compound; symmetry; system; method; remark; result; experiment
Fe2Ni3Ag; P4/mmm; -; DFT-r2SCAN; doubtful: it relaxed to a cell whose proportions differ from the given one's by over 8%; "electronic density of states near the Fermi level (within about 0.2 eV) 0.665 states/eV per atom; DOS spin polarization near EF -58.33 %; Voigt–Reuss–Hill shear modulus 50.95 GPa; polycrystalline Young's modulus (Hill) 138.3 GPa; elastic stiffness constant C11 233.7 GPa; elastic stiffness constant C12 84.92 GPa"; -
LaZrPd2Sb2 (lanthanum zirconium palladium antimonide); P-3m1; -; DFT-HSE06; doubtful: the average over energy may be far from the value at the Fermi level itself, and can even change the other way; electronic density of states near the Fermi level (within about 0.2 eV) 0.371 states/eV per atom; -
Ta3Sb2 (tantalum antimonide); R-3m; -; DFT-HSE06; -; electronic density of states near the Fermi level (within about 0.2 eV) 0.412 states/eV per atom; -
IrRuGe (iridium ruthenium germanide); P-62m; -; DFT-PBEsol; -; electronic density of states near the Fermi level (within about 0.2 eV) 1.132 states/eV per atom; -
Fe-Ni compound FeNi7; Fm-3m; -; LAK; -; "electronic density of states near the Fermi level (within about 0.2 eV) 0.699 states/eV per atom; DOS spin polarization near EF -67.23 %; largest local spin magnetic moment μ_spin 3.165 μ_B"; -
V5Pd; Cmmm; -2.25% uniaxial strain along [001], other dimensions held; DFT-PBEsol; -; "electronic density of states near the Fermi level (within about 0.2 eV) 0.850 states/eV per atom; total energy per atom referenced to zero strain 6.476 meV/atom; applied uniaxial stress (σ > 0 for tension) -7.516 GPa"; -
Ba2CuNiGe6 (barium copper nickel germanide); Amm2; -; DFT-HSE06; -; electronic density of states near the Fermi level (within about 0.2 eV) 0.267 states/eV per atom; -
MnGe (manganese germanide); P2_13; external pressure of 15 GPa; DFT (LDA); -; "electronic density of states near the Fermi level (within about 0.2 eV) 0.617 states/eV per atom; DOS spin polarization near EF 9.16 %; largest local spin magnetic moment μ_spin 2.076 μ_B"; MnGe (P213): ordered moment 1.81 μB (for Mn, in a model of a helix of constant moment, at 1.8 K, by neutron diffraction, on a powder)